DFT results

formula, space group, system, experiment, theory, remark, result
HgZnSeTe, Pm, -, -, TPSSh, -, theoretical max. energy gap near EF 0.569 eV; theoretical E_LUMO − E_HOMO 0.569 eV
ordered Cd0.125Zn0.875S0.75Se0.25, "P1, triclinic", "neutral sulfur vacancy (site 1 of 6), 32-site supercell", -, AM05, -, theoretical max. energy gap near EF 1.767 eV; theoretical E_LUMO − E_HOMO 1.767 eV
ordered In0.5Ga0.5S0.75Te0.25, "Pm, monoclinic", -, -, HLE16, -, theoretical max. energy gap near EF 1.292 eV; theoretical E_LUMO − E_HOMO 1.292 eV
ordered In0.875Ga0.125Se0.875S0.125, "Pm, monoclinic", "neutral indium vacancy (site 2 of 7), 32-site supercell", -, PBEsol+D3(BJ), -, theoretical max. energy gap near EF 0.521 eV; theoretical E_LUMO − E_HOMO 0.000 eV
In2YRbI6, "R3, rhombohedral", "neutral yttrium interstitial, 30-site supercell", -, DFT-LDA, -, theoretical max. energy gap near EF 1.060 eV; theoretical E_LUMO − E_HOMO 0.080 eV
thortveitite-type scandium digermanate, -, "lithium substitutional on germanium, Li doping level: 12.5%", -, AK13, -, theoretical max. energy gap near EF 3.299 eV; theoretical E_LUMO − E_HOMO 1.063 eV
MgRb3H5, "I4/mcm, tetragonal", "sodium substitutional on rubidium (8-fold site), substitution level 1/12", -, DFT (PBEsol), -, theoretical max. energy gap near EF 2.746 eV; theoretical E_LUMO − E_HOMO 2.746 eV
Mn2SrSb2, "P-3m1, trigonal", "germanium substitutional on antimony, substitution level 1/12", -, HSE06 hybrid DFT, -, theoretical max. energy gap near EF 0.518 eV; theoretical E_LUMO − E_HOMO 0.000 eV
chalcopyrite silver thioaluminate, "I-42d, tetragonal", "sodium substitutional on aluminum, substitution level 1/8", "undoped AgAlS2 (I-42d): band gap = 3.13 eV (single crystal, room-temperature gap)", HISS, -, theoretical max. energy gap near EF 2.455 eV; theoretical E_LUMO − E_HOMO 0.716 eV; M_tot per cell 2 μB; largest on-site spin moment 0.249 μB
hafnium trisulphide (HfS3), "P21/m, monoclinic", "nickel substitutional on sulfur (site 3 of 3), Ni doping level: 4.17%", "undoped HfS3 (monoclinic P2_1/m, P21/m): band gap = 2.45 eV (single crystal, UV-VIS absorption)", HSE06 hybrid DFT, -, theoretical max. energy gap near EF 1.836 eV; theoretical E_LUMO − E_HOMO 1.836 eV
ordered In0.375Al0.625P0.125As0.875, "R3m, rhombohedral", -, -, r2SCAN+rVV10, -, theoretical max. energy gap near EF 1.114 eV; theoretical E_LUMO − E_HOMO 1.114 eV
ordered Sn0.5GeSi1.5N4, "R3m, rhombohedral", "antimony substitutional on germanium (4-fold site), substitution level 1/4", -, HSE06 hybrid DFT, -, theoretical max. energy gap near EF 2.011 eV; theoretical E_LUMO − E_HOMO 0.000 eV
ordered In0.875Ga0.125As, "P2, monoclinic", "germanium substitutional on arsenic (site 4 of 4), substitution level 1/16", -, HSE06 hybrid DFT, -, theoretical max. energy gap near EF 0.327 eV; theoretical E_LUMO − E_HOMO 0.000 eV
NbCs2SBr5, "I4mm, tetragonal", -, -, HSE06 hybrid DFT, -, theoretical max. energy gap near EF 2.407 eV; theoretical E_LUMO − E_HOMO 2.407 eV
VO3, "C2/m, monoclinic", -, -, HSE12s, "doubtful: a hybrid seldom loses a moment, so this one has probably kept a false state from its start", theoretical max. energy gap near EF 2.075 eV; theoretical E_LUMO − E_HOMO 2.075 eV; largest on-site spin moment 0.002 μB
chalcopyrite cadmium tin diphosphide, -, -, "band gap = 1.17 eV (chalcopyrite, direct, lowest interband transition A)", DFT-LDA, -, theoretical max. energy gap near EF 0.238 eV; theoretical E_LUMO − E_HOMO 0.238 eV